InGaS$_2$ (P-6m2) (+3% uniaxial deformation along [0001], cell otherwise fixed) was studied in DFT-LDA, where its computed smallest valence-to-conduction band gap at the same k-point equals 0.981 eV. Within r2SCAN meta-GGA, Cd4P6ICl (C2) (-1.6% biaxial strain in the (010) plane) is found to have a computed smallest valence-to-conduction band gap at the same k-point of 1.876 eV. Hf$_3$SnO$_8$ (P-4m2) was studied in DFT (PBE), where its computed smallest valence-to-conduction band gap at the same k-point equals 2.482 eV. SnGeSi$_4$N$_8$ (Pm) was studied in revPBE, where its computed smallest valence-to-conduction band gap at the same k-point equals 2.973 eV. calcium carbonate (Pnma) (biaxial ε$_∥$ = -1.6%, (001) plane) was studied in HSE06@PBE, where its computed smallest valence-to-conduction band gap at the same k-point equals 6.946 eV. ScCu2InO4 (P2/m) (+1% biaxial strain in the (001) plane, other dimensions held) was studied in DFT (PBE), where its computed smallest valence-to-conduction band gap at the same k-point equals 1.263 eV. A sheet of SnAsSe was studied in HSE06@PBE, where its computed smallest valence-to-conduction band gap at the same k-point equals 2.499 eV. Within WC, α-lithium aluminate (biaxial ε$_∥$ = +1%, (0001) plane) is found to have a computed smallest valence-to-conduction band gap at the same k-point of 6.250 eV. Within DFT (PBE), Ge$_5$SiN$_8$ (I-4) is found to have a computed smallest valence-to-conduction band gap at the same k-point of 2.167 eV. SnGeO$_2$ (Cm) was studied in DFT-LDA, where its computed smallest valence-to-conduction band gap at the same k-point equals 1.751 eV. Within RPBE, β-germanium nitride (biaxial ε$_∥$ = -0.5%, (0001) plane) is found to have a computed smallest valence-to-conduction band gap at the same k-point of 2.317 eV. Experimentally, unstrained ZnS (β, F-43m) has a band gap of 3.6 eV (0 K). Within GW (G0W0 from LDA), zinc-blende ZnS (F-43m) (biaxial ε$_∥$ = -1.2%, (001) plane) is found to have a computed smallest valence-to-conduction band gap at the same k-point of 3.396 eV. As measured, ZnTe (F-43m) has a band gap of 2.28 eV (298 K). Within GW (G0W0 from PBE), ZnTe (F-43m) is found to have a computed smallest valence-to-conduction band gap at the same k-point of 2.314 eV. Experiment gives unstrained SiO2 (P42/mnm) an optical gap of 8.75 eV (single crystal, 290 K, optical absorption threshold). orthorhombic tridymite (SiO2) (C2221) (+1.5% uniaxial strain along [010]) was studied in GLLB-SC, where its computed smallest valence-to-conduction band gap at the same k-point equals 9.961 eV. AgTlI2 (I4/mcm) (-1% biaxial strain in the (001) plane) was studied in mBJ, where its computed smallest valence-to-conduction band gap at the same k-point equals 2.045 eV. Within HSE06 hybrid DFT, Sn2SrCaTi4O12 (I4/mmm) is found to have a computed smallest valence-to-conduction band gap at the same k-point of 2.553 eV.